First-principles data

With r2SCAN, we obtain for Ca₃TiOS₄ (P1̄) a volumetric mass density of 2.73 g cm⁻³, a signed distance to the hull of all other phases (positive above) of 67 meV/atom and a cohesive energy (E_coh) of 5.22 eV per atom.
With r2SCAN, we obtain for the (1 1 0) surface of Ti₂Fe₂C (Fd3̄m) a surface formation energy of 2.49 J m-2.
Calculations on Mg₂AlNbO₆ (R3) with G0W0 with the Bethe-Salpeter equation (from r2SCAN) yield a lowest G₀W₀-BSE excitation energy at Q = 0 of 4.72 eV and a computed excitonic binding energy entering the optical bandgap of 1.49 eV.
Calculations on Hf₂N₂Se (Immm) with HSE06 yield a computed energy band gap of 2.93 eV.
With r2SCAN, we obtain for ScFe₄Si₂ (Pnnm) a volumetric mass density of 5.84 g cm⁻³, a signed distance to the hull of all other phases (positive above) of 21 meV/atom, a cohesive energy (E_coh) of 4.96 eV per atom and a total density of states (TDOS) at EF of 0.49 per eV per atom.
With r2SCAN+rVV10, we obtain for beryllium diphosphide (I4₁/amd) a volume per atom of 15.6 Å³ per atom.
With r2SCAN, we obtain for Ba₂CaRuSb₃ (Cmce) a volume per atom of 35.5 Å³ per atom.
Calculations on lithium cobalt(II) phosphate (Pnma) with HSE06 yield a net magnetic moment μ of 0.00 μB per atom. Measurements on LiCoPO4 (Pnma) find a saturation moment per atom of 0.5143 μB (olivine, orthorhombic, along b, pulsed-field magnetization).